Task: estimate the r2SCAN result for Nb3SrO6 in #160.
Answer: density of electronic states g(E) within roughly 0.2 eV on either side of the Fermi level 0.407 states/eV per atom

Task: estimate the MACE-MPA-0 (machine-learned potential) result for Co3Pd in #166.
Answer: second-order elastic constant C44 85.01 GPa, Poisson's ratio (Voigt–Reuss–Hill average) 0.283, aggregate compressional wave velocity VP 5.727 km/s, transverse acoustic velocity vT in polycrystalline form 3.148 km/s and Debye temperature (elastic) 453.6 K

Task: estimate the PBE result for CuAlO2 in #194 (fixed ScCuO2 cell).
Answer: mean nearest-neighbor separation 1.975 Å and mean bond length between the Al site and its 6 nearest neighbours 2.094 Å

Task: estimate the rev-vdW-DF2 result for InPO3 in #160.
Answer: mh* (harmonic average over directions) 0.956 m_e, arithmetic mean of the Voigt and Reuss shear moduli 29.11 GPa, E_VRH 78.51 GPa, second-order elastic constant C11 145.6 GPa, second-order elastic constant C12 41.60 GPa and second-order elastic constant C13 54.97 GPa

Q: What does PBEsol give for Tl2CO3 in C2/m (+1.5% biaxial strain in the (010) plane)?
A: The mh* (harmonic average over directions) is 2.112 m_e, the E_strained − E_unstrained is 0.662 meV/atom and the average in-plane stress (tensile positive) is 0.638 GPa.

Task: estimate the PBEsol result for MnSnTa2O8 in C2/m (no spin).
Answer: atomic volume 13.3 Å3/atom

Q: What does PBE give for Zr2N2S in P-3m1 (+2.4% biaxial strain in the (11-20) plane)?
A: The conduction-band effective mass is 0.43 m_e.

Task: estimate the r2SCAN result for Sn3Pd12Sb in #25.
Answer: density 11.31 g/cc, mean nearest-neighbor separation 2.786 Å, cell parameter a 5.756 Å, cell length b 9.272 Å, c lattice constant 4.828 Å and mean bond length between the Pd site and its 12 nearest neighbours 2.838 Å

Task: estimate the PET-MAD-S 1.6 (machine-learned potential) result for Nb3Ru2N5 in #166.
Answer: atomic volume 10.2 Å3/atom

Q: What does PBE give for Cd2AuAg in Fm-3m (on the lattice of Mg2AuAg) (remark: without LO-TO splitting)?
A: The maximum zone-center phonon frequency (no LO-TO splitting) is 137 1/cm.

Task: estimate the PBEsol result for a freestanding sheet of SbVTe4.
Answer: total magnetic moment per atom 0.16 μB per atom

Task: estimate the SevenNet-0 (machine-learned potential) result for SnZn2GeO6 in #146.
Answer: enthalpy of formation -1.53 eV atom⁻¹

Task: estimate the r2SCAN result for rhombohedral NbKO3.
Answer: second-order elastic constant C44 35.00 GPa, Poisson's ratio (Voigt–Reuss–Hill average) 0.335, aggregate compressional wave velocity VP 6.404 km/s, transverse acoustic velocity vT in polycrystalline form 3.188 km/s and Debye temperature (elastic) 452.9 K

Task: estimate the PBE0@PBE result for Al2BiLaO6 in #121.
Answer: calculated minimum direct band gap 4.817 eV

Task: estimate the LDA result for Ag in #166.
Answer: density of electronic states g(E) within roughly 0.2 eV on either side of the Fermi level 0.274 states/eV per atom and mean Fermi speed 13.18 10⁵ m/s

Task: estimate the PBEsol result for Al2Ti4HfN7 in #160.
Answer: density of electronic states g(E) within roughly 0.4 eV on either side of the Fermi level 0.303 states/eV per atom

Q: What does PBEsol give for polydymite (Ni3S4) (ε_biax = -0.8% in the (001) plane)?
A: The density of electronic states g(E) within roughly 0.4 eV on either side of the Fermi level is 0.573 states/eV per atom, the E_strained − E_unstrained is 1.296 meV/atom and the average in-plane stress (tensile positive) is -1.682 GPa.

Q: What does PBEsol give for Ge3Si3N8 in C2 (-2% uniaxial strain along [001])?
A: The atomic volume is 10.4 Å3/atom.

In the lab, unstrained NaSbO3 (ilmenite, R-3) shows a band gap of 3.6 eV.
Q: What does PBEsol give for brizziite (NaSbO3) (ε_biax = +0.5% in the (0001) plane)?
A: The calculated minimum direct band gap is 2.865 eV.

Q: What does PBE give for B3PAsSb in #156?
A: The transverse acoustic velocity vT in polycrystalline form is 4.806 km/s and the Debye temperature (elastic) is 640.7 K.

Task: estimate the r2SCANh result for TiZrPb2O6 in #87.
Answer: calculated minimum direct band gap 3.446 eV

Task: estimate the PET-OMAD-S (machine-learned potential) result for Sc7YN8 in Cmmm.
Answer: softest optical mode frequency at q = 0 (negative if unstable) 163.3 1/cm

As measured, unstrained ZrTiBa2O6 (alloy, Pm-3m) has a band gap of 3.3 eV (diffuse reflectance).
Q: What does rev-vdW-DF2 give for ZrTiBa2O6 in #123 (under uniaxial strain of -2% in the [100] direction)?
A: The calculated VBM–CBM gap is 2.14 eV.

Q: What does PBEsol give for TaSiC2 in #156 (ε_biax = -1% in the (0001) plane)?
A: The atomic volume is 12.0 Å3/atom.